Nb2NiRh in P4/mmm / r²SCAN / bandwidth of hyperbolic dispersion 0.00 eV / interband ε2 averaged over 800–2500 nm 43
Ba9Ge3N2 in P-3m1 / r²SCAN / partial DOS of Ba 5d states at EF per eV and Ba atom 0.14 / partial DOS of Ge 4s states at EF per eV and Ge atom 0.002 / partial DOS of Ge 4p states at EF per eV and Ge atom 0.11 / partial DOS of N 2p states at EF per eV and N atom 0.10
BiTaO4 in Cm / HSE06 / calculated smallest direct band-gap energy Eg,dir 4.75 eV / bandgap calculated with spin–orbit coupling (SOC) 3.87 eV / calculated smallest direct gap including spin–orbit coupling (SOC) 4.43 eV; vs measured: BiTaO4 (phase not stated): band gap = 2.7 eV; BiTaO4 (P-1): band gap = 3.06 eV (powder, UV-vis diffuse reflectance)
V5Se8 in C2/m / r²SCAN / plasma energy 0.21 eV / RMS Fermi velocity 1.09 ×10⁵ m/s / lowest free-carrier plasma energy 0.16 eV / max. plasma freq. 0.26 eV / transport spin polarization 100 %
Y3RhAu in P-1 / r²SCAN / DOS at EF with SOC 0.69 per eV per atom
B4C in Cm / r²SCAN / K0 246 GPa; vs measured: B4C (R-3m): bulk modulus = 247 GPa
YNiZn4 in Pmma / r²SCAN / D(EF) 0.46 per eV per atom
Ba2AuBi2 in C2/m / r2SCAN+rVV10 / interband part of Im ε(ω) at a photon energy of 0.5 eV 6.8 / interband part of Im ε(ω) at a photon energy of 0.75 eV 6.0 / interband part of Im ε(ω) at a photon energy of 1 eV 9.7 / interband part of Im ε(ω) at a photon energy of 1.25 eV 12 / interband part of Im ε(ω) at a photon energy of 1.5 eV 13 / interband part of Im ε(ω) at a photon energy of 2 eV 16
Cs2Rb3OsO6 in C2/m / r²SCAN / net spin moment 0.08 μB per atom
MgAg4Ga3 in C2/m / r²SCAN / electric field gradient Vzz at Mg -0.55 ×10²¹ V/m² / EFG asymmetry parameter η at the Mg site 0.25 / modulus of the magnesium nuclear quadrupole coupling e²Qq/h 2.64 MHz / frequency of the uppermost Mg NQR line 0.781 MHz
wurtz-stannite Cu2FeSiS4 / r2SCAN shifted to the HSE06 gap / calculated onset energy in excess of the band gap Eg 0.10 eV / direct-transition absorption onset at α = 10 × 10⁴ cm⁻¹ 2.85 eV / α at 589 nm (direct transitions only) 0.00 per μm / η_max of an ideal 0.5 μm thick solar cell (direct transitions only) 9.7 %
Zn3Ga in I4/mmm / r²SCAN / Zn–Ga nearest-neighbor distance 2.77 Å / Zn–Zn nearest-neighbor distance 2.77 Å
Ag4In3Sn2 in C2/m / r²SCAN / DOS at EF with SOC 0.36 per eV per atom
Y2AuSi2 in C2/m / r²SCAN / Si–Si nearest-neighbor distance 2.43 Å / Au–Si nearest-neighbor distance 2.53 Å / Y–Si nearest-neighbor distance 2.97 Å
NbSnBi in Fddd / r²SCAN / number of 6s electrons per bismuth atom in filled states 1.7 / EF-referenced center of mass of the occupied Bi 6s partial DOS -11.45 eV / number of 6p electrons per bismuth atom in filled states 3.1 / EF-referenced center of mass of the occupied Bi 6p partial DOS -3.38 eV
Ca3BiP in Pm-3m / r²SCAN / r2SCAN band gap without spin-orbit coupling 0.67 eV
InSn4S5 in I4/m / r²SCAN / volume-specific absorption cross-section σ_abs/V of a small sphere in H₂O (400–700 nm) 9.9 μm²/μm³ / volume-specific absorption cross-section σ_abs/V of a small sphere in H₂O (700–1350 nm) 3.6 μm²/μm³
SrY2Se3 in Immm / r2SCAN+rVV10 / real permittivity ε′ at 633 nm -1.7 / imaginary dielectric function ε2(633 nm) 1.4
Sc5MgIn2 in Amm2 / r²SCAN / shear modulus G 35.3 GPa / modulus of elasticity in tension 89.6 GPa / Poisson ratio 0.27 / calculated density 4.34 g/cc / incompressibility K 64.4 GPa / elastic anisotropy index Aᵁ 0.38
In2NCl2 in C2/m / r2SCAN+rVV10 / average QTAIM atomic volume of In 28.6 Å^3 / average QTAIM atomic volume of N 16.9 Å^3 / average QTAIM atomic volume of Cl 30.8 Å^3
SrZnOS in P63mc / r2SCAN shifted to the HSE06 gap / ordinary refractive index at 589 nm 2.18 / refractive index along the c axis at 589 nm 2.02
La2GaAl2Si in P-6m2 / r²SCAN / shear modulus G 57.8 GPa / modulus of elasticity in tension 138 GPa / Poisson ratio 0.19 / calculated density 4.98 g/cc / incompressibility K 73.1 GPa / elastic anisotropy index Aᵁ 0.20
BaAl(BO3)F2 in P-62c / r²SCAN / pressure coefficient of the band gap dE_g/dP 111 meV/GPa / calculated V(dE_g/dV) -8.26 eV / calculated V(∂Eg^dir/∂V) -7.39 eV / incompressibility K 74.5 GPa
RhPdGe in Pnma / r²SCAN / electric field gradient Vzz at Rh 1.51 ×10²¹ V/m² / EFG asymmetry parameter η at the Rh site 0.23 / electric field gradient Vzz at Pd -1.58 ×10²¹ V/m² / EFG asymmetry parameter η at the Pd site 0.07 / modulus of the palladium nuclear quadrupole coupling e²Qq/h 25.1 MHz / frequency of the uppermost Pd NQR line 7.53 MHz